We ran PET-OMat-S (machine-learned potential) on MoPt4Ni3 (I4/mmm) (at 1.5 GPa) and found that its volume per atom is 14 Å^3/atom. We ran DFT-HSE06 on t-HfO<sub>2</sub> (uniaxial strain ε = -1.6% along [110]) and found that its volume per atom is 11 Å^3/atom. In the lab, unstrained HfO2 (P21/c) shows a volume of 11.53 Å³/atom (diffraction). When Pt<sub>7</sub>MnSi<sub>2</sub> (I4/mmm, tetragonal) (uniaxial strain ε = -2% along [001]) is calculated with DFT-PBEsol, the average lateral strain is 0.727 %. We ran r2SCAN+rVV10 on MoMn<sub>2</sub>N (P-6m2, hexagonal) and found that its electronic density of states near the Fermi level (within about 0.2 eV) is 0.733 states/eV per atom, its mean Fermi velocity ⟨v<sub>F</sub>⟩ is 2.707 10⁵ m/s, its near-E<sub>F</sub> spin polarization is -10.89 % and its largest atomic spin magnetic moment is 2.066 Bohr magnetons. We ran DFT (LDA) on Li<sub>8</sub>SF<sub>6</sub> (R-3, rhombohedral) and found that its calculated electronic band gap is 4.7 eV. When AuF3 (C2/m) (on the lattice of CuF3) is calculated with r2SCAN+D3(BJ) (remark: doubtful: a missing or small moment may come from starting with too little spin, or none), the electronic density of states near the Fermi level (within about 0.2 eV) is 0.332 states/eV per atom. When GaAl4N5 (I4/m) (-1.5% uniaxial strain along [100]) is calculated with DFT-PBEsol, the directionally averaged hole effective mass (harmonic mean) is 0.606 mₑ, the strain energy per atom is 2.427 meV/atom and the uniaxial stress (+ tensile, − compressive) is -6.100 GPa. When CaRhO6Br (P312) (+2.4% biaxial strain in the (0001) plane) is calculated with BLYP, the volume per atom is 14 Å^3/atom. We ran GW (G₀W₀@HSE06) on AlNaSe<sub>2</sub> (I-42d, tetragonal) (lattice fixed to that of AgAlSe<sub>2</sub>) and found that its calculated electronic band gap is 5.1 eV. We ran DFT-r2SCAN on dhcp Al (P6<sub>3</sub>/mmc, hexagonal) (+0.75% (0001) biaxial strain) and found that its out-of-plane strain ε<sub>⊥</sub> for the (0001) orientation is -0.356 %. We ran SCAN on Ge4SSeTe2 (R3m) (ordered R3m structure with 30% unlike-atom pairs) (remark: doubtful: it includes the strain energy of another functional's geometry) and found that its ΔH<sub>f</sub> is -0.1 eV atom⁻¹. We ran DFT-r2SCAN on Co<sub>2</sub>RhIrTa<sub>4</sub> (Amm2, orthorhombic) and found that its electronic density of states near the Fermi level (within about 0.2 eV) is 0.849 states/eV per atom. We ran DFT-r2SCAN on CrCuO<sub>4</sub> (Cmcm, orthorhombic) (uniaxial strain ε = +0.8% along [100]) and found that its net spin moment is 0.2 μB/atom. When Ta8Co3NiAl12 (R-3m) (at 2.5 GPa) is calculated with DFT-r2SCAN, the volume strain ε<sub>V</sub> is -1.296 %. When B2 RuNb is calculated with PET-OMat-S (machine-learned potential), the volume per atom is 16 Å^3/atom. In experiments on it, the volume is 16.14 Å³/atom (diffraction). We ran TM on a free-standing 2D crystal of AmOBr (+0.75% in-plane biaxial strain) and found that its net spin moment is 2.0 μB/atom.